DFT results

Task: estimate the M08-HX result for GaSe2 (P1) (+0.8% uniaxial strain along [100]).
Answer: calculated band gap Eg 4.02 eV

In experiments on CdGa2O4 (Fd-3m), the band gap is 3.5 eV (powder, diffuse reflectance).
Q: What does TM give for cadmium gallium oxide (P-42m)?
A: The calculated band gap Eg is 1.44 eV.

Task: estimate the r²SCAN+rVV10 result for Sc2NiVO6 (R3).
Answer: calculated band gap Eg 0.00 eV

When unstrained NbGe2 (phase not stated) is measured, the band gap is 0 eV (metallic, no gap).
Task: estimate the LDA result for NbGe2 (I4/mmm) (+1.5% biaxial strain in the (001) plane).
Answer: calculated band gap Eg 0.00 eV